GaPO4 (I-4, No. 82) / PET-OMAD-S+D3(BJ) (machine-learned potential) / volume: 14.3 Å³/atom; vs measured: GaPO4 (P3121): volume = 12.74 Å³/atom (293 K, diffraction)
W4Ag (Fmmm, No. 69) / EAM (force field) / volume: 16.4 Å³/atom